According to BEEF-vdW, K3NaN4I2 (Cm, monoclinic) has a N(E) within ~0.2 eV of EF of 0.673 states/eV per atom.
At the GGA-PBEsol level, Hf3ZrCN3 (Pm-3m, cubic) (+0.8% biaxial strain parallel to (110)) shows a N(E) within ~0.2 eV of EF of 0.278 states/eV per atom, a strain energy Es of 2.626 meV/atom and a mean in-plane normal stress in the tension-positive convention of 4.419 GPa.
According to GGA-PBEsol, PdPtNiSi3 (R3m, rhombohedral) has a N(E) within ~0.2 eV of EF of 0.357 states/eV per atom, a G_VRH of 35.56 GPa, a Young's modulus (Voigt–Reuss–Hill average) of 99.11 GPa, an elastic tensor component C11 of 192.6 GPa, an elastic tensor component C12 of 144.7 GPa and an elastic tensor component C13 of 122.8 GPa.
According to r²SCAN, Ti5Al2 (C2/m, monoclinic) (under 3 GPa pressure) (remark: doubtful: the average over energy may be far from the value at the Fermi level itself, and can even change the other way) has a N(E) within ~0.2 eV of EF of 0.920 states/eV per atom.
At the HSE level, Mg4LiAg2 (R-3m) (on the lattice of Mg4PdAg2) shows a N(E) within ~0.2 eV of EF of 0.316 states/eV per atom.
At the GGA-PBEsol level, ZrBiSe (Immm, orthorhombic) (lattice fixed to that of ZrSbSe) shows a N(E) within ~0.2 eV of EF of 0.195 states/eV per atom.
At the SCAN level, Co2InGe2 (P-3m1, trigonal) shows a N(E) within ~0.2 eV of EF of 0.337 states/eV per atom.
At the AM05 level, SnCd4Se2Te3 (Cm, monoclinic) (lattice fixed to that of SnGe4Se2Te3) shows a N(E) within ~0.2 eV of EF of 0.134 states/eV per atom.
According to GGA-PBEsol, RhSn (P63/mmc) (on the lattice of RhBi) has a N(E) within ~0.2 eV of EF of 0.456 states/eV per atom and an average electron speed at the Fermi level of 6.684 10⁵ m/s.
At the r²SCAN+rVV10+SOC level, BaRhIrGa2 (I-4m2, tetragonal) shows a N(E) within ~0.2 eV of EF of 0.299 states/eV per atom.
According to GGA-PBEsol, Zr6NiGa2 (P-62m, hexagonal) (under 2 GPa pressure) has a N(E) within ~0.2 eV of EF of 1.085 states/eV per atom.
At the DFT-LDA level, RbAgAlF6 (C2) (on the lattice of RbAgGaF6) (remark: doubtful: the average over energy may be far from the value at the Fermi level itself, and can even change the other way) shows a N(E) within ~0.2 eV of EF of 1.020 states/eV per atom.
According to optB86b-vdW, Au5In (P-6m2, hexagonal) has a N(E) within ~0.2 eV of EF of 0.298 states/eV per atom.
According to r²SCAN, WNi3In2 (P4/mmm, tetragonal) (lattice fixed to that of WNi3Mg2) has a N(E) within ~0.2 eV of EF of 0.632 states/eV per atom.
According to AM05+U, Ba2IrZnO6 (Fm-3m, cubic) (under 6 GPa pressure) (remark: not the ground state) has a N(E) within ~0.2 eV of EF of 0.547 states/eV per atom, a spin polarization P close to the Fermi level of 16.87 % and a largest on-site spin moment of 1.002 μ_B.
According to r²SCAN+D3(BJ)+SOC, W2C (Pnnm, orthorhombic) has a N(E) within ~0.2 eV of EF of 0.469 states/eV per atom.
At the GGA-PBEsol level, CsCl-type CoSi (Pm-3m) (+1% uniaxial strain along [001]) shows a N(E) within ~0.2 eV of EF of 0.877 states/eV per atom, an average electron speed at the Fermi level of 2.655 10⁵ m/s, a spin polarization P close to the Fermi level of -50.81 %, a largest on-site spin moment of 0.464 μ_B, a strain energy Es of -0.711 meV/atom and a σ (uniaxial, tension positive) of -1.244 GPa.
At the HISS level, Ca3Pd2 (Immm) (on the lattice of Ca3Ag2) shows a N(E) within ~0.2 eV of EF of 0.484 states/eV per atom.
According to r²SCAN, AgSn2 (Fm-3m, cubic) (-0.8% biaxial strain parallel to (111)) (remark: doubtful) has a N(E) within ~0.2 eV of EF of 0.485 states/eV per atom and an average electron speed at the Fermi level of 10.74 10⁵ m/s.
At the WC level, RuO2 (P42/mnm, tetragonal) (-2.25% biaxial strain parallel to (001)) shows a N(E) within ~0.2 eV of EF of 0.543 states/eV per atom.
At the revTPSS level, Ni2B (C2/m, monoclinic) shows a N(E) within ~0.2 eV of EF of 0.465 states/eV per atom.
At the SCAN level, SnPtS2Te2 (P3m1) (+2% biaxial strain in the (0001) plane, other dimensions held) shows a N(E) within ~0.2 eV of EF of 0.274 states/eV per atom.
At the r²SCAN level, Pd5GaSe (P4/mmm) shows a N(E) within ~0.2 eV of EF of 0.492 states/eV per atom.
At the r²SCAN level, Cr2FeAl (Pmmm, orthorhombic) (biaxially strained by +2.4% in the (001) plane, cell otherwise fixed) shows a N(E) within ~0.2 eV of EF of 0.678 states/eV per atom, an average electron speed at the Fermi level of 2.526 10⁵ m/s, a spin polarization P close to the Fermi level of -51.20 %, a largest on-site spin moment of 2.864 μ_B, a strain energy Es of 23.14 meV/atom and a mean in-plane normal stress in the tension-positive convention of 2.751 GPa.
According to BEEF-vdW, B11 TiAg (+1.6% [110] uniaxial strain) has a N(E) within ~0.2 eV of EF of 0.537 states/eV per atom, an average electron speed at the Fermi level of 3.513 10⁵ m/s, a strain energy Es of 0.519 meV/atom and a σ (uniaxial, tension positive) of 0.868 GPa.
At the r²SCAN+SOC level, Ag4H3F (I4/mmm, tetragonal) shows a N(E) within ~0.2 eV of EF of 0.046 states/eV per atom.
At the GGA-PBEsol level, Ga3AsN2 (I-4m2, tetragonal) shows a N(E) within ~0.2 eV of EF of 0.104 states/eV per atom.
When unstrained Ni0.5Pt0.5 (alloy, Fm-3m) is measured, the ordered moment is 0.28 μB (for Ni, magnetic diffuse neutron scattering). According to GGA-PBEsol, NiPt (R-3m) (+2.25% biaxial strain in the (10-10) plane) has a N(E) within ~0.2 eV of EF of 1.511 states/eV per atom, an average electron speed at the Fermi level of 3.282 10⁵ m/s, a spin polarization P close to the Fermi level of -66.90 %, a largest on-site spin moment of 0.785 μ_B, a strain energy Es of 16.33 meV/atom and a mean in-plane normal stress in the tension-positive convention of 8.567 GPa.
According to GGA-PBEsol, CuO (P42/mmc, tetragonal) ([100] axis strained by -2.4%, remaining dimensions unchanged) has a N(E) within ~0.2 eV of EF of 0.558 states/eV per atom, an average electron speed at the Fermi level of 2.977 10⁵ m/s, a strain energy Es of 4.794 meV/atom and a σ (uniaxial, tension positive) of -5.576 GPa.
At the MS0 level, Nb4C3N (P4/mmm, tetragonal) (lattice fixed to that of Hf4C3N) shows a N(E) within ~0.2 eV of EF of 0.431 states/eV per atom.
At the BEEF-vdW level, LuRuSn (P4/nmm) shows a N(E) within ~0.2 eV of EF of 0.660 states/eV per atom.
According to HISS, ZrNiCuSi2 (I-4m2) (+1.2% uniaxial strain along [100]) has a N(E) within ~0.2 eV of EF of 0.183 states/eV per atom, a strain energy Es of 1.267 meV/atom and a σ (uniaxial, tension positive) of 2.588 GPa.